Simulation summary

orthorhombic CuAgAs₂S₂ (Pmc2₁) ((1,1) superlattice) was studied in DFT (LDA) (remark: doubtful: it includes the strain energy of another functional's geometry), where its formation enthalpy equals -0.14 eV per atom.

wurtzite HgTe was studied in SCAN, where its V/N equals 34.1 Å³/atom. Experiment gives HgTe (F-43m) a volume of 33.70 Å³/atom (diffraction).

orthorhombic Zn₃Ir₃Co₂ (Pmmm) ((1,1) superlattice) was studied in MACE-MPA-0 (machine-learned potential), where its isotropic shear modulus μ (Hill approximation) equals 55.35 GPa, its Young's modulus (Voigt–Reuss–Hill average) equals 151.2 GPa, its VRH Poisson's ratio equals 0.365, its aggregate compressional wave velocity VP equals 4.357 km s⁻¹, its shear sound speed (polycrystalline) equals 2.006 km s⁻¹ and its elastic Debye temperature θD equals 283.0 K.

orthorhombic CuAgC₄N₆ (Amm2) ((2,2) superlattice) was studied in rev-vdW-DF2 (remark: doubtful: two programs disagree under rev-vdW-DF2), where its V/N equals 13.7 Å³/atom.